Computed values

crystal; space group; expt.; theory; result
CsMgP; P4/nmm, no. 129; -; HSE; computed direct band gap 2.02 eV
ZnMoO₄ (zinc molybdate); P1̄, no. 2; optical gap = 3.96 eV (roughly, as the cut-off of a 2 mm thickness, at an unstated temperature, by optical transmission, on a single crystal), density = 4.34 g/cm³; HSE; "computed direct band gap 5.37 eV; computed Eg (with SOC) 5.31 eV; density 4.26 g/cc; energy above the lowest-energy combination of other phases -23 meV per atom"
Ag₃FeV₂O₈; C2/c, no. 15; -; r²SCAN+U; "computed direct band gap 1.82 eV; computed Eg (with SOC) 1.77 eV"
NaMnCl₄; P2/c, no. 13; -; HSE; computed direct band gap 2.60 eV
orthorhombic calcium metatantalate; -; CaTa2O6 (phase not stated): band gap = 4.0 eV; HSE; "computed direct band gap 5.11 eV; computed Eg (with SOC) 5.09 eV; density 7.38 g/cc; energy above the lowest-energy combination of other phases -25 meV per atom"
Ba₃Sn₂; P4₃2₁2, no. 96; -; HSE; "computed direct band gap 0.94 eV; computed Eg (with SOC) 0.73 eV"
dolomite-type SrSn(BO₃)₂; -; -; HSE; computed direct band gap 6.29 eV
AgInW2O8; P2/c; AgInW2O8 (P2/c): band gap = 3.12 eV (nanostructure, UV-vis diffuse reflectance); HSE; "computed direct band gap 3.93 eV; computed Eg (with SOC) 3.77 eV; density 7.79 g/cc; energy above the lowest-energy combination of other phases 7 meV per atom"
KBaLaWO₆; F4̄3m, no. 216; -; HSE; "computed direct band gap 4.01 eV; computed Eg (with SOC) 3.97 eV; density 6.27 g/cc; energy above the lowest-energy combination of other phases 45 meV per atom"
Ca2V3O8; C2/m; -; r²SCAN+U; computed direct band gap 1.19 eV
CdSiAsP; I2₁2₁2₁, no. 24; -; HSE; "computed direct band gap 1.85 eV; computed Eg (with SOC) 1.82 eV"
TlAc₃O₆; Cmc2₁, no. 36; -; HSE; "computed direct band gap 3.21 eV; density 8.94 g/cc; energy above the lowest-energy combination of other phases -29 meV per atom"
calcite-type scandium borate; -; -; HSE; computed direct band gap 6.30 eV
MgZn₂Se₃; Cmc2₁, no. 36; -; HSEsol; "computed direct band gap 2.82 eV; computed Eg (with SOC) 2.68 eV; density 4.61 g/cc; energy above the lowest-energy combination of other phases 18 meV per atom"
Ba₂TiS₄; Pnma, no. 62; -; HSE; computed direct band gap 2.98 eV
Mn2VO5; Pnma; -; HSE; computed direct band gap 2.33 eV